* GeLa in F4̄3m, #216: PET-MAD-S 1.6 (machine-learned potential) ΔE_f -0.12 eV atom⁻¹
* C₁₅H₁₅N₃O₂ in P1̄, #2, pressurized to 3 GPa: vdW-DF-C09 calculated min. direct gap 1.278 eV
* Al₃MnNi₂ in P4/mmm, #123: WC near-Fermi-level density of states (DOS, window half-width ≈ 0.4 eV) 0.460 states/eV per atom, largest local magnetic moment (spin contribution) 2.251 μ_B
* Cd₂CuGaS₄ in I4̄2m, #121: PBEsol average electron effective mass 0.10 mₑ
* Cd₃Pb₂Se₅ in Imm2, #44: r2SCAN hole eff. mass (directional harmonic avg.) 0.871 mₑ
* Ta2HfS4Te2 in P3m1: GAM (remark: doubtful: it includes the strain energy of another functional's geometry) ΔE_f -0.46 eV atom⁻¹
* KCu4S3 in P4/mmm: optB88-vdW calculated energy band gap 0.00 eV; vs expt.: band gap 0 eV (metallic, no gap)
* CaInF6 in Fm-3m: r2SCAN+D3(BJ) near-Fermi-level density of states (DOS, window half-width ≈ 0.2 eV) 1.771 states/eV per atom
* C₃Ge₄Si₆Zr in Cm, #8: SevenNet-0 (machine-learned potential) (remark: doubtful: it relaxed to a cell whose proportions differ from the given one's by over 8%) ΔE_f 0.00 eV atom⁻¹
* FeRuSnZr in F4̄3m, #216, lattice fixed to that of ZrRuFeGe: r2SCAN arithmetic mean of the Voigt and Reuss shear moduli 146.8 GPa, E_VRH 378.6 GPa, stiffness matrix element C11 485.3 GPa, stiffness matrix element C12 207.6 GPa, stiffness matrix element C44 152.3 GPa
* Be₄GeOs in F4̄3m, #216: HSE06 near-Fermi-level density of states (DOS, window half-width ≈ 0.2 eV) 0.120 states/eV per atom
* TaPt in Pmma: r2SCAN near-Fermi-level density of states (DOS, window half-width ≈ 0.2 eV) 0.769 states/eV per atom, avg. Fermi velocity v_F 4.081 10⁵ m/s, arithmetic mean of the Voigt and Reuss shear moduli 106.3 GPa, E_VRH 281.1 GPa, polycrystalline Poisson's ratio ν (Hill average) 0.323, polycrystalline P-wave velocity 4.586 km s⁻¹